| crystal | symmetry | system | expt. | functional | remark | highest-frequency Γ mode without LO–TO splitting [cm^-1] |
|---|---|---|---|---|---|---|
| Na2ScInBr6 | R3 | - | - | DFT-PBEsol | without LO-TO splitting | 230 |
| PtPd₂ | P-3m1 | +3% (0001) biaxial strain, out-of-plane dimension fixed | - | HSE12s | without LO-TO splitting | 169 |
| LaHgSbO | P4/nmm | on the lattice of LaHgAsO | - | DFT-r2SCAN | without LO-TO splitting | 379 |
| ordered GeS₀.₅Se₁.₅ | P-1 | at the lattice parameters of Hf₂SSe₃ | - | rVV10 | without LO-TO splitting | 277 |
| Ba2Ag8ZnHg | P-6m2 | - | - | DFT-PBEsol | without LO-TO splitting | 199 |
| MoCdInF₆ | P312 | - | - | DFT-HSE06 | without LO-TO splitting | 492 |
| SrIn2O4 | Pnma | +0.8% biaxial strain in the (001) plane | - | DFT-PBEsol | without LO-TO splitting | 587 |
| ordered Sc₀.₅Al₀.₅N | P4/mmm | biaxial ε∥ = +1.6%, (001) plane | - | DFT-PBEsol | without LO-TO splitting | 641 |
| MgCdSi₂As₄ | I-4 | [110] axis strained uniaxially by +1.2% | - | DFT-PBEsol | without LO-TO splitting | 386 |
| C2HgN2S2 | C2/m | at 1.5 GPa | C2HgN2S2 (C2/m) at ambient pressure: highest zone-centre phonon = 2112 cm⁻¹ (Raman spectroscopy) | HSE06+D3 | without LO-TO splitting | 2233 |
| TaGaOCl₄ | C2 | - | - | r2SCAN+rVV10 | without LO-TO splitting | 577 |
| Pb2Cd2S3Te | Pm | - | - | SevenNet-0 (machine-learned potential) | without LO-TO splitting | 256 |